DFT results

Compound	Space group	Theory	Remark	Calculated band gap [eV]	observed
NpIn2PbCl8	P2/m	HSE06	-	1.69	-
C14H18N2O4S	P-1	HSE06	-	3.99	-
Ca2AlNbO6	I4/m	HSE06	-	4.89	-
SnInSmBr6	P312	HSE06	4f levels left out	3.42	-
Sn5MnSe6	C2/m	HSE06	-	0.40	-
black dioptase (CuSiO3)	-	HSE06	-	4.31	band gap = 3.52 eV (dehydrated dioptase, powder, 300 K, UV-VIS reflectance)
NbInS2	P63/mmc	HSE06	-	0.00	-
V2Bi3NaO10	P1	HSE06	-	3.99	-
Al2KRbBr8	R-3	HSE06	-	5.63	-
Ti2EuCaN4	Pmm2	HSE06	-	0.08	-
Ga5Rh6Hf	Cmmm	r²SCAN	-	0.00	-
GaTe	C2/m	HSE06	-	0.98	GaTe (layered, C2/m): band gap = 1.8 eV (0 K)